DFT results

r²SCAN+U predicts that rutile germanium dioxide (P4_2/mnm) has a lattice thermal conductivity along a at 300 K by the Boltzmann equation in r2SCAN+U of 39.03 W/(m K), a lattice thermal conductivity along b at 300 K by the Boltzmann equation in r2SCAN+U of 39.03 W/(m K), a lattice thermal conductivity along c at 300 K by the Boltzmann equation in r2SCAN+U of 62.24 W/(m K), a lattice thermal conductivity in its best direction at 300 K by the Boltzmann equation in r2SCAN+U of 62.24 W/(m K), a free path beyond which half of the heat is carried at 300 K by the Boltzmann equation in r2SCAN+U of 62.0 nm and a mean lattice thermal conductivity with one isotope of each element at 300 K by the Boltzmann equation in r2SCAN+U of 49.35 W/(m K). Experimentally, GeO2 (P42/mnm) has a thermal conductivity of 52.9 W/(m K) (film, 1100 nm, along c, 300 K, time-domain thermoreflectance).
r²SCAN+U gives Cu2MgP2O8 (P1) (remark: without scattering by spins) a lattice thermal conductivity along a at 300 K by the Boltzmann equation in r2SCAN+U of 7.21 W/(m K), a lattice thermal conductivity along b at 300 K by the Boltzmann equation in r2SCAN+U of 5.63 W/(m K), a lattice thermal conductivity along c at 300 K by the Boltzmann equation in r2SCAN+U of 6.37 W/(m K), a lattice thermal conductivity in its best direction at 300 K by the Boltzmann equation in r2SCAN+U of 7.63 W/(m K) and a mean lattice thermal conductivity with one isotope of each element at 300 K by the Boltzmann equation in r2SCAN+U of 6.20 W/(m K).
r²SCAN+U gives wolframite-type gallium tantalate a lattice thermal conductivity along a at 300 K by the Boltzmann equation in r2SCAN+U of 9.91 W/(m K), a lattice thermal conductivity along b at 300 K by the Boltzmann equation in r2SCAN+U of 6.91 W/(m K), a lattice thermal conductivity along c at 300 K by the Boltzmann equation in r2SCAN+U of 11.87 W/(m K), a lattice thermal conductivity in its best direction at 300 K by the Boltzmann equation in r2SCAN+U of 11.91 W/(m K), a free path beyond which half of the heat is carried at 300 K by the Boltzmann equation in r2SCAN+U of 38.6 nm and a mean lattice thermal conductivity with one isotope of each element at 300 K by the Boltzmann equation in r2SCAN+U of 9.59 W/(m K).
r²SCAN+U gives NaMn3(CO3)4 (R32) (remark: without scattering by electrons or spins; metallic, and in good metals electrons carry most of the heat; the lattice part leaves out scattering by electrons, so may be too high) a lattice thermal conductivity along a at 300 K by the Boltzmann equation in r2SCAN+U of 1.56 W/(m K), a lattice thermal conductivity along b at 300 K by the Boltzmann equation in r2SCAN+U of 1.56 W/(m K), a lattice thermal conductivity along c at 300 K by the Boltzmann equation in r2SCAN+U of 1.98 W/(m K), a lattice thermal conductivity in its best direction at 300 K by the Boltzmann equation in r2SCAN+U of 1.98 W/(m K) and a mean lattice thermal conductivity with one isotope of each element at 300 K by the Boltzmann equation in r2SCAN+U of 1.71 W/(m K).
r²SCAN+U predicts that calcite-type vanadium borate (remark: without scattering by spins) has a lattice thermal conductivity along a at 300 K by the Boltzmann equation in r2SCAN+U of 32.60 W/(m K), a lattice thermal conductivity along b at 300 K by the Boltzmann equation in r2SCAN+U of 32.60 W/(m K), a lattice thermal conductivity along c at 300 K by the Boltzmann equation in r2SCAN+U of 31.22 W/(m K), a lattice thermal conductivity in its best direction at 300 K by the Boltzmann equation in r2SCAN+U of 32.60 W/(m K) and a mean lattice thermal conductivity with one isotope of each element at 300 K by the Boltzmann equation in r2SCAN+U of 32.42 W/(m K).
r²SCAN+U predicts that rutile-type manganese(II) fluoride (remark: without scattering by spins) has a lattice thermal conductivity along a at 300 K by the Boltzmann equation in r2SCAN+U of 6.33 W/(m K), a lattice thermal conductivity along b at 300 K by the Boltzmann equation in r2SCAN+U of 6.33 W/(m K), a lattice thermal conductivity along c at 300 K by the Boltzmann equation in r2SCAN+U of 9.10 W/(m K), a lattice thermal conductivity in its best direction at 300 K by the Boltzmann equation in r2SCAN+U of 9.10 W/(m K) and a mean lattice thermal conductivity with one isotope of each element at 300 K by the Boltzmann equation in r2SCAN+U of 7.26 W/(m K). Measurements on it find a thermal conductivity of 7.7 W/(m K) (single crystal, along a, 300 K).
r²SCAN+U predicts that corundum-type indium oxide (R-3c) has a lattice thermal conductivity along a at 300 K by the Boltzmann equation in r2SCAN+U of 16.02 W/(m K), a lattice thermal conductivity along b at 300 K by the Boltzmann equation in r2SCAN+U of 16.02 W/(m K), a lattice thermal conductivity along c at 300 K by the Boltzmann equation in r2SCAN+U of 16.02 W/(m K), a lattice thermal conductivity in its best direction at 300 K by the Boltzmann equation in r2SCAN+U of 16.02 W/(m K), a free path beyond which half of the heat is carried at 300 K by the Boltzmann equation in r2SCAN+U of 113.5 nm and a mean lattice thermal conductivity with one isotope of each element at 300 K by the Boltzmann equation in r2SCAN+U of 16.03 W/(m K). When In2O3 (Ia-3) is measured, the thermal conductivity is 10 W/(m K) (300 K). When In2O3 (cubic, Ia-3) is measured, the thermal conductivity is 13.09 W/(m K) (single crystal, 298 K).
r²SCAN+U predicts that chromium(II,III) fluoride (Cr2F5) (C2/c) (remark: without scattering by spins) has a lattice thermal conductivity along a at 300 K by the Boltzmann equation in r2SCAN+U of 2.23 W/(m K), a lattice thermal conductivity along b at 300 K by the Boltzmann equation in r2SCAN+U of 4.51 W/(m K), a lattice thermal conductivity along c at 300 K by the Boltzmann equation in r2SCAN+U of 4.68 W/(m K), a lattice thermal conductivity in its best direction at 300 K by the Boltzmann equation in r2SCAN+U of 5.16 W/(m K) and a mean lattice thermal conductivity with one isotope of each element at 300 K by the Boltzmann equation in r2SCAN+U of 3.95 W/(m K).
r²SCAN+U gives MnGa2O4 (Fd-3m) (remark: without scattering by spins) a lattice thermal conductivity along a at 300 K by the Boltzmann equation in r2SCAN+U of 16.05 W/(m K), a lattice thermal conductivity along b at 300 K by the Boltzmann equation in r2SCAN+U of 16.05 W/(m K), a lattice thermal conductivity along c at 300 K by the Boltzmann equation in r2SCAN+U of 16.05 W/(m K), a lattice thermal conductivity in its best direction at 300 K by the Boltzmann equation in r2SCAN+U of 16.05 W/(m K) and a mean lattice thermal conductivity with one isotope of each element at 300 K by the Boltzmann equation in r2SCAN+U of 16.18 W/(m K).
r²SCAN+U gives VSr2Cl6 (P2_1/c) (remark: without scattering by spins) a lattice thermal conductivity along a at 300 K by the Boltzmann equation in r2SCAN+U of 0.81 W/(m K), a lattice thermal conductivity along b at 300 K by the Boltzmann equation in r2SCAN+U of 1.14 W/(m K), a lattice thermal conductivity along c at 300 K by the Boltzmann equation in r2SCAN+U of 0.85 W/(m K), a lattice thermal conductivity in its best direction at 300 K by the Boltzmann equation in r2SCAN+U of 1.14 W/(m K) and a mean lattice thermal conductivity with one isotope of each element at 300 K by the Boltzmann equation in r2SCAN+U of 0.95 W/(m K).
r²SCAN+U gives AgCrO4 (P-1) (remark: without scattering by spins) a lattice thermal conductivity along a at 300 K by the Boltzmann equation in r2SCAN+U of 2.10 W/(m K), a lattice thermal conductivity along b at 300 K by the Boltzmann equation in r2SCAN+U of 2.01 W/(m K), a lattice thermal conductivity along c at 300 K by the Boltzmann equation in r2SCAN+U of 1.94 W/(m K), a lattice thermal conductivity in its best direction at 300 K by the Boltzmann equation in r2SCAN+U of 3.69 W/(m K) and a mean lattice thermal conductivity with one isotope of each element at 300 K by the Boltzmann equation in r2SCAN+U of 2.44 W/(m K).
r²SCAN+U predicts that Mn2FeWO6 (P1) (remark: without scattering by spins) has a lattice thermal conductivity along a at 300 K by the Boltzmann equation in r2SCAN+U of 3.44 W/(m K), a lattice thermal conductivity along b at 300 K by the Boltzmann equation in r2SCAN+U of 3.22 W/(m K), a lattice thermal conductivity along c at 300 K by the Boltzmann equation in r2SCAN+U of 3.20 W/(m K), a lattice thermal conductivity in its best direction at 300 K by the Boltzmann equation in r2SCAN+U of 3.60 W/(m K) and a mean lattice thermal conductivity with one isotope of each element at 300 K by the Boltzmann equation in r2SCAN+U of 3.20 W/(m K).
r²SCAN+U gives copper(II) chromate (CuCrO4) (P-1) (remark: without scattering by spins) a lattice thermal conductivity along a at 300 K by the Boltzmann equation in r2SCAN+U of 3.77 W/(m K), a lattice thermal conductivity along b at 300 K by the Boltzmann equation in r2SCAN+U of 3.96 W/(m K), a lattice thermal conductivity along c at 300 K by the Boltzmann equation in r2SCAN+U of 3.19 W/(m K), a lattice thermal conductivity in its best direction at 300 K by the Boltzmann equation in r2SCAN+U of 6.69 W/(m K) and a mean lattice thermal conductivity with one isotope of each element at 300 K by the Boltzmann equation in r2SCAN+U of 4.44 W/(m K).
r²SCAN+U predicts that V2Ga4O9 (P-3c1) (remark: without scattering by spins) has a lattice thermal conductivity along a at 300 K by the Boltzmann equation in r2SCAN+U of 4.78 W/(m K), a lattice thermal conductivity along b at 300 K by the Boltzmann equation in r2SCAN+U of 4.78 W/(m K), a lattice thermal conductivity along c at 300 K by the Boltzmann equation in r2SCAN+U of 7.84 W/(m K), a lattice thermal conductivity in its best direction at 300 K by the Boltzmann equation in r2SCAN+U of 7.84 W/(m K) and a mean lattice thermal conductivity with one isotope of each element at 300 K by the Boltzmann equation in r2SCAN+U of 5.85 W/(m K).
r²SCAN+U predicts that LiCrC2O6 (R-3) (remark: without scattering by spins) has a lattice thermal conductivity along a at 300 K by the Boltzmann equation in r2SCAN+U of 13.27 W/(m K), a lattice thermal conductivity along b at 300 K by the Boltzmann equation in r2SCAN+U of 13.27 W/(m K), a lattice thermal conductivity along c at 300 K by the Boltzmann equation in r2SCAN+U of 4.11 W/(m K), a lattice thermal conductivity in its best direction at 300 K by the Boltzmann equation in r2SCAN+U of 13.27 W/(m K) and a mean lattice thermal conductivity with one isotope of each element at 300 K by the Boltzmann equation in r2SCAN+U of 10.29 W/(m K).
r²SCAN+U gives manganese titanate-I (remark: without scattering by spins) a lattice thermal conductivity along a at 300 K by the Boltzmann equation in r2SCAN+U of 8.76 W/(m K), a lattice thermal conductivity along b at 300 K by the Boltzmann equation in r2SCAN+U of 8.76 W/(m K), a lattice thermal conductivity along c at 300 K by the Boltzmann equation in r2SCAN+U of 7.48 W/(m K), a lattice thermal conductivity in its best direction at 300 K by the Boltzmann equation in r2SCAN+U of 8.76 W/(m K) and a mean lattice thermal conductivity with one isotope of each element at 300 K by the Boltzmann equation in r2SCAN+U of 8.35 W/(m K).
r²SCAN+U+rVV10 gives Co4Cu3BiO12 (Im-3) (remark: without scattering by spins) a lattice thermal conductivity along a at 300 K by the Boltzmann equation in r2SCAN+U of 8.49 W/(m K), a lattice thermal conductivity along b at 300 K by the Boltzmann equation in r2SCAN+U of 8.49 W/(m K), a lattice thermal conductivity along c at 300 K by the Boltzmann equation in r2SCAN+U of 8.49 W/(m K), a mean lattice thermal conductivity with one isotope of each element at 300 K by the Boltzmann equation in r2SCAN+U of 8.54 W/(m K) and a lattice thermal conductivity in its best direction at 300 K by the Boltzmann equation in r2SCAN+U of 8.49 W/(m K).
r²SCAN+U gives SrCuZnF7 (P21/c) (remark: without scattering by spins) a lattice thermal conductivity along a at 300 K by the Boltzmann equation in r2SCAN+U of 1.16 W/(m K), a lattice thermal conductivity along b at 300 K by the Boltzmann equation in r2SCAN+U of 1.30 W/(m K), a lattice thermal conductivity along c at 300 K by the Boltzmann equation in r2SCAN+U of 1.47 W/(m K), a lattice thermal conductivity in its best direction at 300 K by the Boltzmann equation in r2SCAN+U of 1.48 W/(m K) and a mean lattice thermal conductivity with one isotope of each element at 300 K by the Boltzmann equation in r2SCAN+U of 1.31 W/(m K).
r²SCAN+U predicts that NiCu2TeO6 (I2_12_12_1) (remark: without scattering by spins) has a lattice thermal conductivity along a at 300 K by the Boltzmann equation in r2SCAN+U of 1.32 W/(m K), a lattice thermal conductivity along b at 300 K by the Boltzmann equation in r2SCAN+U of 1.33 W/(m K), a lattice thermal conductivity along c at 300 K by the Boltzmann equation in r2SCAN+U of 1.38 W/(m K), a lattice thermal conductivity in its best direction at 300 K by the Boltzmann equation in r2SCAN+U of 1.38 W/(m K) and a mean lattice thermal conductivity with one isotope of each element at 300 K by the Boltzmann equation in r2SCAN+U of 1.34 W/(m K).
r²SCAN+U predicts that copper niobate (CuNb2O6) (Pbcn) (remark: without scattering by spins) has a lattice thermal conductivity along a at 300 K by the Boltzmann equation in r2SCAN+U of 3.32 W/(m K), a lattice thermal conductivity along b at 300 K by the Boltzmann equation in r2SCAN+U of 5.13 W/(m K), a lattice thermal conductivity along c at 300 K by the Boltzmann equation in r2SCAN+U of 4.95 W/(m K), a lattice thermal conductivity in its best direction at 300 K by the Boltzmann equation in r2SCAN+U of 5.13 W/(m K) and a mean lattice thermal conductivity with one isotope of each element at 300 K by the Boltzmann equation in r2SCAN+U of 4.50 W/(m K).
r²SCAN+U predicts that CuGaF6 (R-3) (remark: without scattering by spins) has a lattice thermal conductivity along a at 300 K by the Boltzmann equation in r2SCAN+U of 12.07 W/(m K), a lattice thermal conductivity along b at 300 K by the Boltzmann equation in r2SCAN+U of 12.07 W/(m K), a lattice thermal conductivity along c at 300 K by the Boltzmann equation in r2SCAN+U of 17.74 W/(m K), a lattice thermal conductivity in its best direction at 300 K by the Boltzmann equation in r2SCAN+U of 17.74 W/(m K) and a mean lattice thermal conductivity with one isotope of each element at 300 K by the Boltzmann equation in r2SCAN+U of 14.01 W/(m K).
r²SCAN+U predicts that heterosite iron phosphate (remark: without scattering by spins) has a lattice thermal conductivity along a at 300 K by the Boltzmann equation in r2SCAN+U of 7.62 W/(m K), a lattice thermal conductivity along b at 300 K by the Boltzmann equation in r2SCAN+U of 7.98 W/(m K), a lattice thermal conductivity along c at 300 K by the Boltzmann equation in r2SCAN+U of 9.38 W/(m K), a lattice thermal conductivity in its best direction at 300 K by the Boltzmann equation in r2SCAN+U of 9.38 W/(m K) and a mean lattice thermal conductivity with one isotope of each element at 300 K by the Boltzmann equation in r2SCAN+U of 8.36 W/(m K).
r²SCAN+U predicts that VCa2O3 (P-3m1) (remark: without scattering by spins) has a lattice thermal conductivity along a at 300 K by the Boltzmann equation in r2SCAN+U of 26.75 W/(m K), a lattice thermal conductivity along b at 300 K by the Boltzmann equation in r2SCAN+U of 26.75 W/(m K), a lattice thermal conductivity along c at 300 K by the Boltzmann equation in r2SCAN+U of 24.15 W/(m K), a lattice thermal conductivity in its best direction at 300 K by the Boltzmann equation in r2SCAN+U of 26.75 W/(m K) and a mean lattice thermal conductivity with one isotope of each element at 300 K by the Boltzmann equation in r2SCAN+U of 26.75 W/(m K).
r²SCAN+U gives WScO4 (Cmmm) (remark: without scattering by spins) a lattice thermal conductivity along a at 300 K by the Boltzmann equation in r2SCAN+U of 16.17 W/(m K), a lattice thermal conductivity along b at 300 K by the Boltzmann equation in r2SCAN+U of 14.11 W/(m K), a lattice thermal conductivity along c at 300 K by the Boltzmann equation in r2SCAN+U of 31.87 W/(m K), a lattice thermal conductivity in its best direction at 300 K by the Boltzmann equation in r2SCAN+U of 31.87 W/(m K) and a mean lattice thermal conductivity with one isotope of each element at 300 K by the Boltzmann equation in r2SCAN+U of 20.82 W/(m K).
r²SCAN+U predicts that Cu11Y6O24 (P-1) (remark: without scattering by spins) has a lattice thermal conductivity along a at 300 K by the Boltzmann equation in r2SCAN+U of 12.34 W/(m K), a lattice thermal conductivity along b at 300 K by the Boltzmann equation in r2SCAN+U of 11.03 W/(m K), a lattice thermal conductivity along c at 300 K by the Boltzmann equation in r2SCAN+U of 11.62 W/(m K), a lattice thermal conductivity in its best direction at 300 K by the Boltzmann equation in r2SCAN+U of 13.46 W/(m K) and a mean lattice thermal conductivity with one isotope of each element at 300 K by the Boltzmann equation in r2SCAN+U of 11.71 W/(m K).
r²SCAN+U predicts that CuGdKO3 (C2/m) (remark: without scattering by spins) has a lattice thermal conductivity along a at 300 K by the Boltzmann equation in r2SCAN+U of 6.50 W/(m K), a lattice thermal conductivity along b at 300 K by the Boltzmann equation in r2SCAN+U of 8.33 W/(m K), a lattice thermal conductivity along c at 300 K by the Boltzmann equation in r2SCAN+U of 2.25 W/(m K), a lattice thermal conductivity in its best direction at 300 K by the Boltzmann equation in r2SCAN+U of 8.33 W/(m K) and a mean lattice thermal conductivity with one isotope of each element at 300 K by the Boltzmann equation in r2SCAN+U of 5.68 W/(m K).
r²SCAN+U predicts that CrLaAsO6 (Cc) (remark: without scattering by spins) has a lattice thermal conductivity along a at 300 K by the Boltzmann equation in r2SCAN+U of 5.00 W/(m K), a lattice thermal conductivity along b at 300 K by the Boltzmann equation in r2SCAN+U of 4.40 W/(m K), a lattice thermal conductivity along c at 300 K by the Boltzmann equation in r2SCAN+U of 3.20 W/(m K), a lattice thermal conductivity in its best direction at 300 K by the Boltzmann equation in r2SCAN+U of 5.00 W/(m K) and a mean lattice thermal conductivity with one isotope of each element at 300 K by the Boltzmann equation in r2SCAN+U of 4.20 W/(m K).
r²SCAN+U predicts that UNiBa2O6 (Fm-3m) (remark: without scattering by spins) has a lattice thermal conductivity along a at 300 K by the Boltzmann equation in r2SCAN+U of 4.59 W/(m K), a lattice thermal conductivity along b at 300 K by the Boltzmann equation in r2SCAN+U of 4.59 W/(m K), a lattice thermal conductivity along c at 300 K by the Boltzmann equation in r2SCAN+U of 4.59 W/(m K), a lattice thermal conductivity in its best direction at 300 K by the Boltzmann equation in r2SCAN+U of 4.59 W/(m K) and a mean lattice thermal conductivity with one isotope of each element at 300 K by the Boltzmann equation in r2SCAN+U of 4.60 W/(m K).
r²SCAN+U gives ZrMnLa2O6 (P2_1/c) (remark: without scattering by spins) a lattice thermal conductivity along a at 300 K by the Boltzmann equation in r2SCAN+U of 3.00 W/(m K), a lattice thermal conductivity along b at 300 K by the Boltzmann equation in r2SCAN+U of 2.49 W/(m K), a lattice thermal conductivity along c at 300 K by the Boltzmann equation in r2SCAN+U of 2.78 W/(m K), a lattice thermal conductivity in its best direction at 300 K by the Boltzmann equation in r2SCAN+U of 3.03 W/(m K) and a mean lattice thermal conductivity with one isotope of each element at 300 K by the Boltzmann equation in r2SCAN+U of 2.76 W/(m K).
r²SCAN+U gives WSi2O6 (C2/c) (remark: without scattering by spins) a lattice thermal conductivity along a at 300 K by the Boltzmann equation in r2SCAN+U of 5.39 W/(m K), a lattice thermal conductivity along b at 300 K by the Boltzmann equation in r2SCAN+U of 4.22 W/(m K), a lattice thermal conductivity along c at 300 K by the Boltzmann equation in r2SCAN+U of 7.71 W/(m K), a lattice thermal conductivity in its best direction at 300 K by the Boltzmann equation in r2SCAN+U of 7.71 W/(m K) and a mean lattice thermal conductivity with one isotope of each element at 300 K by the Boltzmann equation in r2SCAN+U of 5.70 W/(m K).
r²SCAN+U predicts that Ca3Cu2O5 (Immm) (remark: without scattering by spins) has a lattice thermal conductivity along a at 300 K by the Boltzmann equation in r2SCAN+U of 7.46 W/(m K), a lattice thermal conductivity along b at 300 K by the Boltzmann equation in r2SCAN+U of 8.65 W/(m K), a lattice thermal conductivity along c at 300 K by the Boltzmann equation in r2SCAN+U of 6.01 W/(m K), a lattice thermal conductivity in its best direction at 300 K by the Boltzmann equation in r2SCAN+U of 8.65 W/(m K) and a mean lattice thermal conductivity with one isotope of each element at 300 K by the Boltzmann equation in r2SCAN+U of 7.45 W/(m K).
r²SCAN+U predicts that PtVO3 (P-1) (remark: without scattering by spins) has a lattice thermal conductivity along a at 300 K by the Boltzmann equation in r2SCAN+U of 9.83 W/(m K), a lattice thermal conductivity along b at 300 K by the Boltzmann equation in r2SCAN+U of 4.75 W/(m K), a lattice thermal conductivity along c at 300 K by the Boltzmann equation in r2SCAN+U of 7.78 W/(m K), a lattice thermal conductivity in its best direction at 300 K by the Boltzmann equation in r2SCAN+U of 11.46 W/(m K) and a mean lattice thermal conductivity with one isotope of each element at 300 K by the Boltzmann equation in r2SCAN+U of 8.63 W/(m K).